Q: What does r2SCAN+U give for CuZn7Ni8O16 (space group C2/m, monoclinic)?
A: The mean atomic volume is 9.4 A^3/atom.

Experiment gives HgTe (F-43m) a volume of 34.01 Å³/atom (diffraction).
Q: What does r2SCAN+rVV10 give for coloradoite (mercury(II) telluride)?
A: The mean atomic volume is 34.7 A^3/atom.

Task: estimate the r2SCAN+rVV10 result for Ag24IrP7Te32 (space group P1, triclinic).
Answer: mean atomic volume 28.8 A^3/atom

Task: estimate the r2SCAN result for HfNiAu (space group I4mm, tetragonal).
Answer: mean atomic volume 16.1 A^3/atom

Task: estimate the r2SCAN+rVV10 result for In5Ge (space group Cmmm).
Answer: mean atomic volume 24.9 A^3/atom

Q: What does r2SCAN give for NaFe6Ge6 (space group Immm)?
A: The mean atomic volume is 13.9 A^3/atom.

Q: What does r2SCAN give for Ba2NbO(PO4)2F (space group P21, monoclinic)?
A: The mean atomic volume is 15.4 A^3/atom.

Task: estimate the r2SCAN+rVV10 result for B8O (space group Cm, monoclinic).
Answer: mean atomic volume 7.3 A^3/atom

Task: estimate the HSE06 result for BaHfN2 (space group P4/nmm, tetragonal).
Answer: mean atomic volume 17.9 A^3/atom

Task: estimate the r2SCAN+rVV10 result for Co2SbO6 (space group P-31m, trigonal).
Answer: mean atomic volume 9.3 A^3/atom

Q: What does r2SCAN give for Zn3GaO3N (space group P3m1, trigonal)?
A: The mean atomic volume is 11.7 A^3/atom.

Q: What does r2SCAN+rVV10 give for Al8SbAs7 (space group F-43m)?
A: The mean atomic volume is 23.5 A^3/atom.

Q: What does r2SCAN+rVV10 give for PdCd8Sn7Sb8As8 (space group P1, triclinic)?
A: The mean atomic volume is 30.4 A^3/atom.

Task: estimate the r2SCAN0 result for ordered Hf0.875Zr0.125SnF6 (space group Fm-3m, cubic).
Answer: mean atomic volume 21.3 A^3/atom

Q: What does r2SCAN give for Ru2Pt3 (space group R-3m)?
A: The mean atomic volume is 14.6 A^3/atom.

Task: estimate the HSEsol result for BaAg2O2 (space group I41/amd, tetragonal).
Answer: mean atomic volume 18.0 A^3/atom

Q: What does r2SCAN give for Ti3Ni4Zn (space group R-3m, rhombohedral)?
A: The mean atomic volume is 12.9 A^3/atom.

Q: What does r2SCANh give for BaCu2SnS4 (space group P3121)?
A: The mean atomic volume is 23.2 A^3/atom.

Q: What does r2SCAN give for Li4Co3Ti3Nb2O16 (space group Cm, monoclinic)?
A: The mean atomic volume is 10.5 A^3/atom.

Q: What does PBEsol give for Ti4Nb3Mo2 (space group P-1)?
A: The mean atomic volume is 16.4 A^3/atom.

Task: estimate the r2SCAN result for MgAg3Sn (space group Cmcm, orthorhombic).
Answer: mean atomic volume 18.9 A^3/atom

Q: What does HSE06 give for Bi2MgO5 (space group Pbca, orthorhombic)?
A: The mean atomic volume is 13.9 A^3/atom.

Task: estimate the HSE06+D3 result for Sn8Ge(SCN)7NSF8 (space group Cm) (no spin).
Answer: mean atomic volume 19.6 A^3/atom

Q: What does r2SCAN+U give for Ca3V2O7 (space group Cmc21, orthorhombic)?
A: The mean atomic volume is 11.6 A^3/atom.

Q: What does PBEsol give for Co2Ge (space group Pnma)?
A: The mean atomic volume is 11.1 A^3/atom.

Q: What does r2SCAN give for Fe4RhAl2 (space group R-3m, rhombohedral)?
A: The mean atomic volume is 12.5 A^3/atom.

Q: What does r2SCAN give for Cs3CaEu4Mo8O32 (space group P1)?
A: The mean atomic volume is 16.3 A^3/atom.

Q: What does r2SCAN give for Ce3Co2Si4 (space group C2/m, monoclinic)?
A: The mean atomic volume is 18.7 A^3/atom.

Q: What does r2SCAN give for BaPt2In3 (space group P6/mmm, hexagonal)?
A: The mean atomic volume is 24.1 A^3/atom.

Task: estimate the r2SCAN+rVV10 result for NiZnGa4 (space group I4/mcm, tetragonal).
Answer: mean atomic volume 15.1 A^3/atom

Task: estimate the r2SCAN result for Bi12NiO20 (space group I23).
Answer: mean atomic volume 16.0 A^3/atom

Task: estimate the r2SCAN+rVV10 result for BaYCuSe3 (space group Cmcm).
Answer: mean atomic volume 25.5 A^3/atom